DFT results

formula; symmetry; system; expt.; method; result
Ge2SbGaTe5; P3m1, trigonal; -1.6% (0001) biaxial strain; -; DFT-r2SCAN; DOS near EF (about ±0.2 eV) 0.297 states/eV per atom
Co2PtNi; Cmmm, orthorhombic; -; -; DFT-PBEsol; formation energy per atom 0.0 eV per atom
Mg3SSeTe; P3m1, trigonal; -; -; DFT-PBEsol; me* 0.21 m_0
Ge3Si3N8; P-6; -1% biaxial strain in the (0001) plane; -; DFT-PBEsol; "elastic strain energy 3.478 meV atom⁻¹; average in-plane stress (tensile positive) -4.746 GPa"
HfSiO4; R-3m; -; HfSiO4 (I41/amd): volume = 10.73 Å³/atom (diffraction); SevenNet-l3i5+D3(BJ) (machine-learned potential); V/N 22 Å3/atom
KLaZr2O6; P4/mmm, tetragonal; -; -; SevenNet-0+D3(BJ) (machine-learned potential); formation energy per atom -3.2 eV per atom
VFe2Sn; Ama2, orthorhombic; -; -; DFT-PBE; magnetization M 1.0 μB per atom
SnSi3; P3m1; +1.6% biaxial strain in the (0001) plane; -; PW91; V/N 25 Å3/atom